| compound | symmetry | system | method | remark | result | experiment |
|---|---|---|---|---|---|---|
| K$_4$InTaCl$_{12}$ | R$\bar{3}$m, rhombohedral | (0001) in-plane biaxial strain of -3% | PET-OMAD-S+D3(BJ) (machine-learned potential) | - | atomic volume 24.7 Å3/atom | - |
| Li$_2$MgPb | P6$_3$/mmc, hexagonal | - | PET-OMat-S (machine-learned potential) | - | atomic volume 22.7 Å3/atom | Li2MgPb (Fm-3m): volume = 19.49 Å³/atom (diffraction) |
| Mg$_{14}$AgSb | P$\bar{6}$m2, hexagonal | -1% uniaxial strain parallel to [0001] | SevenNet-l3i5 (machine-learned potential) | - | atomic volume 22.3 Å3/atom | - |
| CaTiO$_3$ (calcium titanate) | R3m, rhombohedral | - | r2SCAN+rVV10 | - | atomic volume 11.5 Å3/atom | CaTiO3 (Pnma): volume = 11.17 Å³/atom (diffraction) |
| t-zirconia | - | (001) in-plane biaxial strain of -1.2% | rigid-ion Morse (force field) | doubtful | atomic volume 10.8 Å3/atom | unstrained ZrO2 (P42/nmc): volume = 11.13 Å³/atom (diffraction) |
| Ta$_3$NbS$_8$ | Pmm2, orthorhombic | (010) in-plane biaxial strain of -1% | PBE+D3(BJ) | - | atomic volume 18.0 Å3/atom | - |
| Pd$_2$Ag$_3$ | P4/mmm, tetragonal | - | DFT-LDA | - | atomic volume 15.3 Å3/atom | - |
| Pb$_2$TiNbO$_6$ | P4/mmm, tetragonal | - | DFT (PBE) | doubtful | highest spin moment of any atom 0.153 μ_B | - |